DFT results

Task: estimate the MACE-MPA-0 (machine-learned potential) result for Ga4C [R-3m].
Answer: min. optical phonon freq. at Γ (imag. as negative) 20.13 cm-1

Task: estimate the vdW-DF result for Ba3WO6 (barium tungsten oxide) [Fm-3m].
Answer: formation enthalpy -2.91 eV atom⁻¹

Q: What does GGA-PBEsol give for InAl7P5As3 [Cm] (remark: doubtful: it includes the strain energy of another functional's geometry)?
A: The formation enthalpy is -0.47 eV atom⁻¹.

Q: What does CHGNet 0.3.0 (machine-learned potential) give for a sheet of SnSSe (+1% biaxial strain in its plane)?
A: The energy relative to the unstrained structure is 0.672 meV per atom and the mean in-plane stress (σ_xx + σ_yy)/2 (negative in compression) is 0.260 N/m.

Task: estimate the r2SCAN+rVV10 result for YbMnO2 (ytterbium manganese oxide) [R-3m] (remark: not the ground state; 4f moments left out).
Answer: largest local spin magnetic moment μ_spin 4.512 Bohr magnetons

Q: What does GGA-PBEsol give for AuAlTe2 [P-3m1]?
A: The near-Fermi-level density of states (DOS, window half-width ≈ 0.2 eV) is 0.358 states/eV per atom and the average electron speed at the Fermi level is 6.933 10⁵ m/s.

Q: What does PET-MAD-S 1.6+D3(BJ) (machine-learned potential) give for ordered Hf0.75Zr0.25O2 [P-4m2]?
A: The volume per atom is 11.1 Å³/atom.

Q: What does revPBE give for an isolated sheet of C (uniaxial strain of +2% in the sheet plane, transverse to the shortest primitive vector) (remark: doubtful: the k-mesh, or the interpolation on it, may be too coarse)?
A: The energy relative to the unstrained structure is 9.009 meV per atom and the uniaxial stress as force per unit width (positive for tension) is 6.243 N/m.

Q: What does LDA give for Ge5Si3 [R3m] (+1.5% uniaxial strain along [0001])?
A: The volume per atom is 21.8 Å³/atom.

Q: What does GGA-PBE give for C1 O6 Si2 [C222] (remark: doubtful: it includes the strain energy of another functional's geometry)?
A: The formation enthalpy is -2.06 eV atom⁻¹.

Task: estimate the PET-MAD-S 1.6+D3(BJ) (machine-learned potential) result for I1 P1 Si1 [Ima2] (remark: doubtful: it relaxed to a cell whose proportions differ from the given one's by over 8%; without LO-TO splitting).
Answer: ω_max(Γ) 597 cm-1

Q: What does MACE-MPA-0 (machine-learned potential) give for ordered Mo5Ge1.5Si1.5 [Fmm2] (-2.4% [100] uniaxial strain)?
A: The energy relative to the unstrained structure is 7.396 meV per atom and the uniaxial stress (tension positive) is -6.918 GPa.

Task: estimate the GGA-PBEsol result for ordered Ba0.5Ca0.5ZrO3 [P4/mmm].
Answer: crystal density 5.311 g/cc, average distance from each atom to its closest neighbor 2.242 Å, cell parameter a 5.866 Å, c 4.142 Å and ⟨d⟩ from the Zr site to its 6 NNs 2.073 Å

Task: estimate the GGA-PBE result for Al1 B1 N3 Y1 [P3m1].
Answer: crystal density 4.067 g/cc, average distance from each atom to its closest neighbor 1.796 Å, cell parameter a 3.196 Å, c 15.57 Å and ⟨d⟩ from the Y site to its 4 NNs 2.164 Å

Q: What does PET-OMat-S (machine-learned potential) give for the Zr-Ir-Ga compound ZrIr4Ga [F-43m]?
A: The min. optical phonon freq. at Γ (imag. as negative) is -104.1 cm-1.

Q: What does GGA-PBEsol give for MgLa2Ge2 [P4/mbm] (-1% uniaxial strain along [110])?
A: The volume per atom is 25.0 Å³/atom.

Q: What does r²SCAN give for Pb3ZrTi2O9 (lead zirconium titanium oxide) [Pmm2]?
A: The volume per atom is 13.6 Å³/atom.

Task: estimate the AM05 result for RbCuAlN2 (rubidium copper aluminum nitride) [P-4m2] (under biaxial strain of +1% in the (001) plane, other dimensions fixed).
Answer: near-Fermi-level density of states (DOS, window half-width ≈ 0.2 eV) 0.611 states/eV per atom, spin polarization near the Fermi level 14.61 % and largest local spin magnetic moment μ_spin 0.149 Bohr magnetons

Task: estimate the HSE result for a sheet of Mn2FeO6 (remark: not the ground state).
Answer: largest local spin magnetic moment μ_spin 3.037 Bohr magnetons

Task: estimate the GGA-PBEsol result for w-BN.
Answer: C33 1046 GPa, C44 333.2 GPa, VRH Poisson's ratio 0.121, Vickers hardness H_V from an empirical formula 58.78 GPa, aggregate compressional wave velocity V_P 16.06 km s⁻¹ and S-wave velocity of the polycrystalline material 10.54 km s⁻¹
Experimentally, BN (P63mc) has a Knoop hardness of 34 GPa (wurtzite (w-BN)), a longitudinal speed of sound of 16000 m/s (wurtzite, orientational average, inelastic X-ray scattering) and a transverse speed of sound of 11450 m/s (wurtzite, orientational average, inelastic X-ray scattering). Experimentally, BN (cubic, F-43m) has a Poisson's ratio of 0.15.

Q: What does GGA-PBEsol give for ordered AlP0.25As0.75 [Pmm2]?
A: The min. optical phonon freq. at Γ (imag. as negative) is 84.14 cm-1.

Task: estimate the LDA result for HfTiO4 [P21/m].
Answer: computed energy gap 2.80 eV
Experiment gives HfTiO4 (orthorhombic, Pbcn) an optical gap of 3.42 eV (film, annealed, indirect allowed transition, XPS Hf:Ti 0.38:0.62, optical absorption).

Task: estimate the GGA-PBEsol result for zinc-blende ZnS (-2.4% biaxial strain parallel to (001)).
Answer: volume per atom 18.8 Å³/atom
When unstrained ZnS (F-43m) is measured, the volume is 19.09 Å³/atom (diffraction).

Task: estimate the GGA-PBE result for VSi [Cmmm].
Answer: formation enthalpy -0.32 eV atom⁻¹

Task: estimate the LDA result for VPtSi (vanadium platinum silicide) [F-43m].
Answer: near-Fermi-level density of states (DOS, window half-width ≈ 0.2 eV) 0.863 states/eV per atom, average electron speed at the Fermi level 1.746 10⁵ m/s, spin polarization near the Fermi level 86.31 % and largest local spin magnetic moment μ_spin 0.909 Bohr magnetons

Q: What does PBE+D2 give for Mo1 Se1 Te1 [C2/m] (remark: doubtful: it includes the strain energy of another functional's geometry)?
A: The formation enthalpy is -0.43 eV atom⁻¹.

Task: estimate the GGA-PBE result for Fe1 Si3 [Fm-3m].
Answer: formation enthalpy 0.29 eV atom⁻¹

Task: estimate the GGA-PBE result for Fe3Ge (iron germanide) [Pm-3m] (uniaxial strain ∥ [110]: -1.5%, transverse dimensions constant).
Answer: near-Fermi-level density of states (DOS, window half-width ≈ 0.2 eV) 0.714 states/eV per atom, average electron speed at the Fermi level 2.441 10⁵ m/s, spin polarization near the Fermi level -63.21 % and largest local spin magnetic moment μ_spin 2.129 Bohr magnetons
Experiment gives unstrained Fe3Ge (Pm-3m) an ordered moment of 2.2 μB (for Fe, magnetization and Mossbauer spectroscopy).

Task: estimate the r2SCAN+D3(BJ) result for ordered In0.5Al0.5Sb0.5As0.5 [Pmm2].
Answer: volume per atom 28.2 Å³/atom

Task: estimate the GGA-PBE result for K1 Sb1 Se2 [P2/c] (+4.5% [001] uniaxial strain).
Answer: energy relative to the unstrained structure 6.149 meV per atom and uniaxial stress (tension positive) 1.313 GPa

Q: What does HSE06@PBE give for an isolated sheet of ordered In0.5Ga0.5S0.5Se0.5 (in-plane uniaxial ε = +4.8%, ⊥ shortest lattice translation, other dimensions kept constant)?
A: The computed energy gap is 1.79 eV.

Q: What does GGA-PBEsol give for ordered Sn0.5Si0.5O2 [P2_1] (+1% biaxial strain parallel to (001))?
A: The computed energy gap is 3.10 eV.